| Formula | Space group | Case | Method | Remark | Result | lab value |
|---|---|---|---|---|---|---|
| Rb$_8$AuIn$_{11}$ | R$\bar{3}$c | - | r²SCAN | the magnetic order is undecided | magnetization M 0.05 μ_B/atom | - |
| Cu3Ag3Sn2 | P-6m2 | - | r²SCAN | - | computed band-gap energy 0.00 eV | - |
| Sr$_4$Al$_2$TaNbO$_{12}$ | P4/mmm | - | HSE | - | density ρ 6.15 g/cc; energy relative to competing phases 0 meV per atom | - |
| Ir9Si5 | P-3m1 | - | anisotropic Eliashberg theory in r²SCAN | - | Tc within anisotropic Migdal-Eliashberg theory at the r2SCAN level 1.9 K | - |
| SrMg$_2$P$_2$ | P$\bar{3}$m1 | temperature: 300 | r²SCAN | - | κ$_L$ along c at 300 K (r2SCAN-BTE) 6.36 W m-1 K-1 | - |
| monazite-type praseodymium vanadate | - | - | r²SCAN+U | - | modulus of elasticity in shear 46 GPa; Young's modulus of elasticity 121 GPa | - |
| Ag$_6$Sn$_7$Ge$_3$P$_{12}$ | R3 | - | r²SCAN | - | magnetization M 0.00 μ_B/atom | - |
| FeB-type zirconium monogermanide(210) | - | - | r²SCAN | - | surface energy γ 1.21 J m-2 | - |
| MgNb$_6$O$_{16}$ | P1 | - | r²SCAN | - | modulus of elasticity in shear 71 GPa; Young's modulus of elasticity 187 GPa | - |
| LiSnBi$_3$ | R$\bar{3}$m | - | r²SCAN+rVV10 | - | magnetization M 0.00 μ_B/atom | - |
| Sb2TeS2 | R-3m | - | HSE | - | computed band-gap energy 1.19 eV | - |
| Y5Ge2O12 | C2/m | - | r²SCAN | - | largest atomic magnetic moment 0.13 Bohr magnetons; volume magnetization μ$_{0M}$ 0.05 T; modulus of the electron spin polarization P(E$_F$) 99 %; energetic preference for ferromagnetism over the lowest-lying alternative ordering 6 meV per magnetic atom | - |
| CsLuW2O8 | P-3m1 | - | r²SCAN | - | volume per atom 21.0 Å^3/atom | CsLuW2O8 (P2/c): volume 14.43 Å³/atom (diffraction) |
| GaAl$_3$Sb$_4$ | I$\bar{4}$2m | - | r²SCAN+rVV10 | - | volume per atom 29.0 Å^3/atom | - |
| PdAu$_2$SiSe$_4$ | Ibam | temperature: 900, bands: hse06, carriers: holes, doping: 19 | strained cells' levels (r²SCAN, without spin-orbit coupling) | - | DP constant for holes 3.3 eV | - |
| Na$_4$(CN)$_2$(CN$_2$) | I$\bar{4}$2d | - | HSE | - | computed band-gap energy 4.91 eV | - |